Computed values

Compound & Space group & Case & Theory & Result & lab value \\
\hline
In$_2$GaP$_3$ & Cm, no. 8 & - & GW (G0W0@PBEsol) & computed min. direct gap 1.494 eV & - \\
CdCl$_2$ & P4$_2$/mnm, no. 136 & - & r2SCAN meta-GGA & volume 25.5 Å³/atom & CdCl2 (R-3m): volume 24.94 Å³/atom (diffraction) \\
HfGeO$_4$ & Pmmn, no. 59 & - & DFT (PBEsol) & calculated density 8.409 g/cm^3; avg. NN distance r$_{NN}$ 1.937 angstrom; cell length a 3.338 angstrom; unit-cell parameter b 3.494 angstrom; lattice parameter c 10.67 angstrom; average nearest-neighbor distance at the 4-coordinate Ge site 1.906 angstrom & - \\
Bi$_4$PO$_4$I & C2/m, no. 12 & -2% isotropic strain within the (010) plane & DFT (PBEsol) & volume 18.8 Å³/atom & - \\
SnGe & C2/m & - & rSCAN & DOS near E$_F$ (about ±0.2 eV) 0.411 states/eV per atom & - \\
CuCo$_2$ & C2/m, no. 12 & - & EAM (force field) & lowest zone-centre optic mode frequency (negative when imaginary) 121.4 cm-1 & - \\
TiTaNbCo9 & P4mm & -0.8% biaxial strain in the (100) plane & MACE-MPA-0 (machine-learned potential) & strain energy per atom 1.396 meV atom⁻¹; mean in-plane stress σ$_∥$ (positive = tensile) -2.353 GPa & - \\
Mo$_4$SSe$_3$Te$_4$ & Pm, no. 6 & - & HSE06@PBE & computed band gap E$_g$ 0.85 eV & - \\
InGaO$_3$ & R$\bar{3}$, no. 148 & -0.8% axial strain in the [0001] direction & DFT (PBEsol) & volume 11.1 Å³/atom & unstrained InGaO3 (P63/mmc): volume 11.42 Å³/atom (diffraction) \\
Ti$_3$HfCP$_3$ & R3m, no. 160 & under uniaxial strain of -4.5% in the [0001] direction, other dimensions fixed & revPBE & DOS near E$_F$ (about ±0.2 eV) 0.497 states/eV per atom; strain energy per atom 23.77 meV atom⁻¹; stress along the uniaxial loading direction (positive for tension) -11.61 GPa & - \\
In2PAs & Cm & - & DFT (PBE) & B$_0$ 54 GPa & - \\
Cs2Rb4Fe2O5 & C2/m & - & PBE+U & cell length a 7.263 angstrom; unit-cell parameter b 12.16 angstrom; lattice parameter c 7.199 angstrom; β angle of the conventional unit cell 92.00 ° & - \\